Computed values

HSE06@PBE predicts that a (100)-oriented surface of Al2 Ga1 P3 [I4̄m2] (3.9 Å thick film) has a calculated minimum direct band gap of 3.105 eV. PBEsol gives Pt2GeSi [Pmc21] (under +1% of biaxial strain in the (001) plane (on the ordered crystal's own axes)) a unit-cell edge length a of 3.688 Å, a lattice constant b of 6.091 Å and a c lattice constant of 5.609 Å. r2SCAN gives a neutral Ca self-interstitial in CaI₂ (calcium iodide) [Pnnm] (Ca-rich environment, 24 atoms per supercell) a defect formation enthalpy ΔHf of 1.44 eV. PBEsol predicts that a (100)-oriented surface of tetragonal BaNi₂As₂ (12.2 Å thick film) has a density of states within about 0.2 eV of the Fermi energy of 0.666 states/eV per atom. r2SCAN gives a neutral O interstitial in Cd2 Mg2 Se3 Te1 [Pmm2] (32-atom supercell) a maximum host-atom displacement of 0.855 Å. PBE+D3(BJ) predicts that a (110)-oriented surface of LiF (lithium fluoride) [Fm3̄m] (12.9 Å thick film) has an electron affinity χ of 1.09 eV. Experiment gives LiF (Fm-3m) an electron affinity of 1 eV (nanostructure, 15 nm nanocrystalline film on Si(001), not epitaxial, (e). PBEsol gives a neutral Si monovacancy in C1 Mo1 Si1 W1 [P3m1] (36-atom supercell) a density of states within about 0.4 eV of the Fermi energy of 0.499 states/eV per atom. PBEsol gives a (001)-oriented surface of C1 Mo1 W1 [P2₁/c] (12.1 Å thick film) an average nearest-neighbor distance of 2.073 Å, a film thickness (nucleus to nucleus) of 10.68 Å and a shortest interatomic distance d_min of 2.021 Å. rev-vdW-DF2 gives an isolated sheet of BAs (boron arsenide) [P6₃/mmc] (2-layer slab) (remark: doubtful: the gap is so narrow that the bands may be inverted) a conduction-band effective mass of 0.05 mₑ. optB88-vdW predicts that an isolated sheet of S1 Se1 Sn1 [P3m1] (3-layer slab) has a calculated minimum direct band gap of 1.035 eV. PBEsol gives the (10-10) surface of Sc2GaN3 [P-3m1] (5.4 Å film) an average nearest-neighbor distance of 1.958 Å, a film thickness (nucleus to nucleus) of 4.985 Å and a shortest interatomic distance d_min of 1.850 Å. LDA predicts that In1 P1 S4 [I4̄] has a unit-cell edge length a of 5.515 Å and a c lattice constant of 8.911 Å. As measured, it has a = 5.623, c = 9.058 Å (diffraction). r2SCAN+rVV10 predicts that YCBr [C2/m] has a density of states within about 0.2 eV of the Fermi energy of 0.252 states/eV per atom. PBE predicts that substitutional Mg on the Al site (next to 3 As and 1 Sb) in Al2 As1 Sb1 [R3m] (1 out of 14) (remark: doubtful) has a substitution energy E_sub of -0.09 eV. PW91 gives TiAl (titanium aluminide) [P6̄m2] a density of states within about 0.4 eV of the Fermi energy of 1.099 states/eV per atom. PBEsol gives the (010) surface of InGa4P5 [Cm] (5.8 Å film) (remark: doubtful: two programs disagree under PBEsol) a calculated minimum direct band gap of 0.718 eV.